half-Heusler ScPtSb, CB electrons; HSE06 + SOC; thermopower at 900 K for a doping level of 1e+18 cm⁻³: -43 μV K⁻¹; thermopower at 900 K for a doping level of 1e+19 cm⁻³: -519 μV K⁻¹; thermopower at 900 K for a doping level of 1e+20 cm⁻³: -362 μV K⁻¹; thermopower at 900 K for a doping level of 1e+21 cm⁻³: -173 μV K⁻¹
Ba2ZnIrO6 (Fm-3m, No. 225); r2SCAN; formation energy relative to the convex hull: 0.0 meV per atom; atomisation energy per atom: 4.98 eV atom⁻¹; density: 7.86 g/cm3; energy of formation including the spin-orbit interaction: -2.011 eV atom⁻¹
Na5Nd4Ge4O16F (I-4); r2SCAN (remark: signs depend on the cell's orientation); second-harmonic generation coefficient d31: -0.32 pm/V; second-harmonic generation coefficient d14: 0.03 pm/V
2H-WS2 (P63/mmc), S 2p core level, reference: 2H-TaS2, in space group 194; r2SCAN; BE relative to the VBM: 162.11 eV; BE shift: 1.30 eV; initial-state contribution to the core-level shift: 0.94 eV; screening correction to the initial-state core-level shift: 0.36 eV
Ag3TaS4 (P-43m, No. 215), Ta 4f7/2 XPS peak; HSE06; BE relative to the VBM: 23.47 eV
BaIn2As2 (P2/m, No. 10); r2SCAN+rVV10; As rms displacement from equilibrium along a, ⟨u_a²⟩^(1/2), at 298 K: 0.102 Å; r.m.s. amplitude of vibration of arsenic parallel to the b axis at 298 K: 0.092 Å; As c-axis RMS displacement at 298 K: 0.097 Å
kilchoanite (tricalcium disilicate), p-type conduction; r2SCAN + SOC (remark: The holes are so heavy that they may hop rather than move in bands, which the calculation assumes); thermopower at 300 K for a doping level of 1e+18 cm⁻³: 743 μV K⁻¹; thermopower at 300 K for a doping level of 1e+19 cm⁻³: 544 μV K⁻¹; thermopower at 300 K for a doping level of 1e+20 cm⁻³: 347 μV K⁻¹; thermopower at 300 K for a doping level of 1e+21 cm⁻³: 155 μV K⁻¹
CuZnF4 (C2/c, No. 15), absolute temperature 300 K; r2SCAN; phonon frequency at 50% of cumulative κ_lat (grain size 100 nm): 66 cm-1; phonon frequency at 90% of cumulative κ_lat (grain size 100 nm): 257 cm-1
c-boron nitride; r2SCAN; static k value: 6.9 [observed: static permittivity = 7.1 (zincblende)]
selenium(IV) oxide (P212121, No. 19), absolute temperature 300 K; r2SCAN+rVV10; phonon thermal conductivity (κph): 2.0 W m-1 K-1; isotopically pure lattice thermal conductivity: 2.0 W m-1 K-1; lattice thermal conductivity including grain-boundary scattering (100 nm grains): 1.7 W m-1 K-1; lattice thermal diffusivity (D_lat): 0.92 mm²/s; heat capacity at constant volume (Cv): 2.21 MJ/(m³ K); anharmonic phonon line width in % of frequency (heat-capacity-weighted average): 3.9
C24H20BRb (I-42m), holes; HSE06 + SOC (remark: The holes are so heavy that they may hop rather than move in bands, which the calculation assumes); maximum PF/τ at 300 K: 7.3 ×10¹⁰ W/(m K² s); maximum PF/τ at 600 K: 5.9 ×10¹⁰ W/(m K² s); maximum PF/τ at 900 K: 5.1 ×10¹⁰ W/(m K² s)
BiMgO3 (Pnma, No. 62); HSE06 + SOC; Seebeck coefficient at zero doping and 300 K with 1/τ(E) ∝ DOS(E): -9 μV K⁻¹; Seebeck coefficient at zero doping and 600 K with 1/τ(E) ∝ DOS(E): 7 μV K⁻¹; Seebeck coefficient at zero doping and 900 K with 1/τ(E) ∝ DOS(E): 18 μV K⁻¹
sodium hexafluorobismuthate (R-3, No. 148); r2SCAN; mean atomic volume: 15.6 Å³ per atom [observed: volume = 16.36 Å³/atom (diffraction)]
YCu2O4 (I41/a, No. 88); r2SCAN; E_form: -1.91 eV atom⁻¹
Nb4GaC3 (P63/mmc, No. 194); r2SCAN; square root of the mean-square Fermi velocity: 0.46 ×10⁶ m/s; electron–phonon coupling-weighted log-average phonon energy ħω_log: 29 meV; λ-weighted rms phonon frequency √⟨ω²⟩: 41 meV; λ⟨ω²⟩: 690 meV²; λ-weighted median phonon energy: 25 meV; energy of the highest-frequency phonon mode: 82 meV
Ta3S5 (P1); r2SCAN; cohesive energy with SOC: 5.89 eV atom⁻¹